DFT results

DFT (PBEsol) gives hexagonal Pt₃Al₂ (No. 194) a DOS near EF (about ±0.4 eV) of 0.213 states/eV per atom.

DFT (PBEsol) predicts that a (010) slab of monoclinic Fe₃CoNi₆ (No. 11) (8.0 Å film) has a workfunction of 5.12 eV.

optB88-vdW gives a (100) slab of monoclinic In₆GaSn₂ (No. 12) (12.4 Å film) (remark: doubtful: it includes the strain energy of another functional's geometry) a surface formation energy of 0.44 J/m^2.

DFT (LDA) gives monoclinic Y₃Ta₆ON₁₁ (No. 8) (middle pair) (remark: doubtful: it includes the strain energy of another functional's geometry) a defect pairing energy (negative when pairing is favourable) of -0.027 eV.

DFT (r2SCAN) gives a neutral Te-on-Zn antisite (site 2 of 4) in monoclinic ordered Cd₀.₅Zn₀.₅Se₀.₇₅Te₀.₂₅ (No. 6) (32-atom cell, from the pure elements) a ΔEf of 3.28 eV.

DFT (PBEsol) predicts that a neutral Ga-on-As antisite in GaAl3P3As (Amm2) (32-atom cell, from the pure elements) has a ΔEf of 2.67 eV.

rVV10 predicts that monoclinic ordered Sn₀.₆Ge₀.₄SSe (No. 8) has a lowest zone-centre optic mode frequency (negative when imaginary) of 38.85 cm^-1.

hybrid DFT (HSE06) predicts that the (11-20) surface of Be2Hf (P6/mmm) (5.7 Å film) (remark: doubtful: it includes the strain energy of another functional's geometry) has a surface formation energy of 2.71 J/m^2.

r2SCAN+D3(BJ) gives a 2D form of rhombohedral CdI₂ (No. 166) (2 layers) a cleavage energy of 0.20 J/m^2.

rVV10 gives Mn replacing Sb in rhombohedral Sb₂Te₃ (No. 166) (1 in 14) an energy of substitution of 0.43 eV.

DFT (LDA) gives Sn replacing Pt in rhombohedral PtTe (No. 166) (25% Sn) a DOS near EF (about ±0.4 eV) of 0.567 states/eV per atom.

r2SCAN+SOC gives a neutral Se vacancy (site 4 of 5) in Pb2Sn4Se5Te (P3m1) (36-atom cell, from the pure elements) (remark: doubtful: it includes the strain energy of another functional's geometry) a ΔEf of 2.18 eV.

DFT (r2SCAN) gives Ta3Nb2 (I4/mmm) a lattice parameter a of 3.310 angstrom and a cell parameter along the c axis of 16.46 angstrom.

hybrid DFT (HSE06) predicts that Mn replacing Ni (next to 6 Te) in trigonal Ni₂SbTe₃ (No. 164) (1 in 12) (remark: doubtful: the cells may be in different spin or electronic states, so their differences needn't come from the stated change) has an energy of substitution of -0.46 eV.

HISS gives the (010) surface of PtSn2 (P21/c) (13.1 Å film) a calculated bandgap of 0.00 eV.

hybrid DFT (HSE06) gives a (112̄0) slab of trigonal Hf₂VCN₂ (No. 156) (7.9 Å film) (remark: doubtful: it includes the strain energy of another functional's geometry) a surface formation energy of 2.84 J/m^2.

DFT (r2SCAN) predicts that Zn replacing Pd in trigonal CaMgPd₂Si₂ (No. 164) (1 in 18) has a lattice parameter a of 4.250 angstrom, a cell parameter along the c axis of 6.968 angstrom, an average nearest-neighbor distance at the 7-coordinate dopant site of 2.709 angstrom and a change in cell volume per atom of -0.032 %.

r2SCAN+D3(BJ)-ATM gives a (111) slab of cubic Pd₂P (No. 225) (9.8 Å film) a calculated bandgap of 0.00 eV.

In experiments on BaSiO3 (P212121), the formation enthalpy is -388.7 kcal/mol (298 K). SevenNet-0 (machine-learned potential) predicts that 9R-BaSiO₃ has an E_form of -2.74 eV atom⁻¹.

Experimentally, GeO2 (P42/mnm) has a formation enthalpy of -580.1 kJ/mol (298.15 K). DFT (r2SCAN) gives rutile GeO₂ an E_form of -1.86 eV atom⁻¹.

HSE06+D3(BJ) predicts that monoclinic ordered PtS₀.₂₅SeTe₀.₇₅ (No. 6) has a DOS near EF (about ±0.4 eV) of 0.232 states/eV per atom.

HSEsol gives a (110) slab of tetragonal ordered W₀.₅Mo₀.₅Si (No. 99) (8.9 Å film) (remark: doubtful: it includes the strain energy of another functional's geometry) a surface formation energy of 2.64 J/m^2.

WC predicts that Sc substituting for Ge in A15 Nb3Ge (Pm-3n) (25% Sc) has a DOS near EF (about ±0.4 eV) of 0.947 states/eV per atom.

DFT (r2SCAN) gives a neutral Mn-on-Y antisite in YMnCo4 (F-43m) (24-atom cell) a DOS near EF (about ±0.4 eV) of 0.774 states/eV per atom, a spin polarisation near the Fermi level of -62.83 %, a total magnetic moment per cell of 45.78 μ_B and a largest local magnetic moment (spin contribution) of 3.971 μ_B.